Co2NiIn3 [I4/mmm], I4/mmm order with 67% unlike pairs by MS1 -> magnetic moment per atom 0.4 Bohr magnetons per atom
C6H23N3NiO7Se [P-1], at the lattice parameters of C6H23N3NiO7S by rVV10+U -> magnetic moment per atom 0.0 Bohr magnetons per atom
NbNi7 [Fm-3m] by OFR2 -> magnetic moment per atom 0.2 Bohr magnetons per atom
CdCo3V4O12 [Im-3] by r2SCAN -> magnetic moment per atom 0.6 Bohr magnetons per atom
MnAu2Al [Pmmm] by PBEsol+SOC -> magnetic moment per atom 0.0 Bohr magnetons per atom [measured: MnAu2Al (Fm-3m): saturation moment per atom = 0.775 μB]
Fe5Pb [Cmmm] by r2SCAN -> magnetic moment per atom 2.3 Bohr magnetons per atom
GdPdSn [P-62m], at the lattice parameters of GdPdAl by PBEsol+SOC -> magnetic moment per atom 2.4 Bohr magnetons per atom
Ba2LuRuO6 [Fm-3m] by optPBE-vdW -> magnetic moment per atom 0.3 Bohr magnetons per atom
VPt [Pm-3m], on the lattice of TiPt by WC -> magnetic moment per atom 1.0 Bohr magnetons per atom
Ti5Au7 [C2/m] by TM -> magnetic moment per atom 0.3 Bohr magnetons per atom
A-type terbium(III) oxide, biaxially strained by +1% in the (0001) plane by PBEsol -> magnetic moment per atom 2.4 Bohr magnetons per atom
Fe4IrCuGe2 [P-4m2] by HSE06 -> magnetic moment per atom 1.5 Bohr magnetons per atom
MnTeO3 [P21/c] by mTASK (remark: not the ground state) -> magnetic moment per atom 1.0 Bohr magnetons per atom
Ti4CrC2N3 [R3m] by r²SCAN-L -> magnetic moment per atom 0.2 Bohr magnetons per atom
AgCoF4 [Cmmm] by r2SCAN -> magnetic moment per atom 0.0 Bohr magnetons per atom
CrInTe4 [P2/m] by vdW-DF-cx -> magnetic moment per atom 0.0 Bohr magnetons per atom
VSn2PtS8 [P2/m], uniaxial strain ε = -3.6% along [100] by HSE03 (remark: doubtful: the cells may be in different spin or electronic states, so their differences needn't come from the stated change) -> magnetic moment per atom 0.1 Bohr magnetons per atom
WFeIr2 [P4/mmm], at the lattice parameters of NbFeIr2 by r²SCAN+SOC -> magnetic moment per atom 0.5 Bohr magnetons per atom
EuCuAs [P-62m] by PBEsol -> magnetic moment per atom 2.3 Bohr magnetons per atom [measured: EuCuAs (hexagonal BeZrSi-type, P63/mmc): saturation moment per atom = 2.353 μB (single crystal, in a saturating field, 2 K, magnetometry)]
FeBiO4 [I41/a], at 3 GPa by r2SCAN -> magnetic moment per atom 0.5 Bohr magnetons per atom
CoNi4Ru2Al4 [P3m1], shear strain of +1.5% between the [11-20] and [1-100] directions by HSE06 -> magnetic moment per atom 0.4 Bohr magnetons per atom
Nb3Co [P4/mmm] by AM05+SOC -> magnetic moment per atom 0.2 Bohr magnetons per atom
VTiPtSe6 [P3m1] by rev-vdW-DF2 -> magnetic moment per atom 0.1 Bohr magnetons per atom
Ti3VS6Se2 [P3m1] by LDA -> magnetic moment per atom 0.1 Bohr magnetons per atom